Simulation summary

At the r²SCAN+rVV10 level, LaCrTeO6 [P-31c] shows an enthalpy of formation of -2.4 eV atom⁻¹.

When Gd2SnS5 (Pbam) is measured, the density is 5.907 g/cm³ (orthorhombic, from X-ray cell). According to r²SCAN+rVV10, Gd2SnS5 [Pbam] has a mass density of 5.88 g/cm3, a decomposition energy (negative if stable) of -11 meV per atom and a crystal binding energy relative to isolated atoms of 5.13 eV atom⁻¹.

At the r2SCAN level, CsLiNpS3 [Cmcm] shows a bulk elastic modulus of 31 GPa.

According to r²SCAN+rVV10, CrVAs2O6 [P-31c] has a mass density of 4.47 g/cm3 and a decomposition energy (negative if stable) of 13 meV per atom.

Experimentally, RbAu(SO4)2 (P-1) has a volume of 14.54 Å³/atom (diffraction). According to HSE06, RbAu(SO4)2 [P-1] has a volume per atom of 16 Å^3/atom.

According to r²SCAN+rVV10, lead pyrosulfate [P-1] has an enthalpy of formation of -1.5 eV atom⁻¹.

At the PBE+D3 level, C3H2N2Cl12 [P1] shows a mass density of 1.80 g/cm3.

In experiments on NaBiS2 (alloy, Fm-3m), the band gap is 1.4 eV (nanostructure, optical absorption). At the HSE06+D3 level, sodium bismuth sulfide [R-3m] shows a calculated lowest direct bandgap of 2.21 eV, a mass density of 5.48 g/cm3 and a decomposition energy (negative if stable) of -85 meV per atom.